Simulation summary

cubic V₄CN₃ (Pm3̄m) (uniaxially strained by -3.6% along [001]) was studied in PET-OMat-S (machine-learned potential), where its volume equals 8.7 Å³ per atom.
Within PBEsol, trigonal ZnCdTe₂ (P3m1) (under 6 GPa pressure) is found to have a volume of 27.9 Å³ per atom.
Sb2SeTe2 (C2/m) was studied in PET-OMAD-S+D3(BJ) (machine-learned potential), where its volume equals 27.2 Å³ per atom. In the lab, Sb2SeTe2 (R-3m) shows a volume of 30.32 Å³/atom (302 K, diffraction).
Within r2SCAN, cubic V₃Si is found to have a volume of 12.8 Å³ per atom. In the lab, it shows a volume of 13.03 Å³/atom (diffraction).
CuGaO2 (P4mm) was studied in optB86b-vdW+U, where its volume equals 12.6 Å³ per atom. Measurements on CuGaO2 (R-3m) find a volume of 11.32 Å³/atom (diffraction).
tetragonal SnFeBa₂O₆ (P4/mmm) was studied in PBEsol, where its volume equals 13.1 Å³ per atom.
trigonal In₄Se₃S (P3m1) was studied in PET-MAD-S 1.6+D3(BJ) (machine-learned potential), where its volume equals 28.4 Å³ per atom.
hexagonal HgS (P6₃mc) (under 12 GPa pressure) was studied in Stillinger-Weber (force field), where its volume equals 21.8 Å³ per atom. When HgS (F-43m) at ambient pressure is measured, the volume is 25.05 Å³/atom (diffraction).
Within LDA, Ti4PdPt3Ge4 (P-43m) is found to have a volume of 16.9 Å³ per atom.
Li (Im-3m) was studied in PBEsol, where its volume equals 20.3 Å³ per atom. Measurements on Li (Im-3m) find a volume of 21.63 Å³/atom (293 K, diffraction).
Within r2SCAN, orthorhombic Nb₂S₅ (Pbam) is found to have a volume of 27.0 Å³ per atom.
tetragonal Ni₂La₃B₂N₃ (I4/mmm) was studied in PBEsol, where its volume equals 13.7 Å³ per atom. Measurements on it find a volume of 14.38 Å³/atom (diffraction).
Within rev-vdW-DF2, hexagonal WTaSe₄ (P6̄m2) is found to have a volume of 21.7 Å³ per atom.
Within PBE+D3(BJ), trigonal GaIn₃Se₃S (P3m1) ((0001) biaxial strain, ε = +3%) is found to have a volume of 28.2 Å³ per atom.
GeSi2O6 (C222) (+2.4% biaxial strain in the (100) plane) was studied in rigid-ion Morse (force field), where its volume equals 15.2 Å³ per atom.
half-Heusler CoTiSb (F4̄3m) (under 6 GPa pressure) was studied in r2SCAN, where its volume equals 16.1 Å³ per atom.
t-HfO₂ was studied in revPBE, where its volume equals 11.6 Å³ per atom. Experiment gives HfO2 (P21/c) a volume of 11.53 Å³/atom (diffraction).
monoclinic Ga₅P₂As₃ (Cm) (uniaxially strained by +4.5% along [100]) was studied in GFN1-xTB (tight binding), where its volume equals 23.9 Å³ per atom.
trigonal TaSi₇C₈ (P3m1) was studied in PET-OMAD-S (machine-learned potential), where its volume equals 10.8 Å³ per atom.
trigonal PtGe (P3̄m1) was studied in SCAN (remark: doubtful: it relaxed to a cell whose proportions differ from the given one's by over 8%), where its volume equals 20.5 Å³ per atom. When PtGe (Pnma) is measured, the volume is 16.14 Å³/atom (diffraction).
Within PET-OMat-S (machine-learned potential), Mo is found to have a volume of 15.8 Å³ per atom. Measurements on it find a volume of 15.57 Å³/atom (diffraction).
Within PBEsol, Sr2TiZrO6 (P4/mmm) is found to have a volume of 13.0 Å³ per atom.
CoAuSn8 (C222) (-1% uniaxial strain along [100]) was studied in PBE, where its volume equals 24.9 Å³ per atom.
Within MACE-MPA-0 (machine-learned potential), monoclinic Ni₃PtGeSi₃ (Pm) (uniaxially strained by +1.2% along [010]) is found to have a volume of 13.4 Å³ per atom.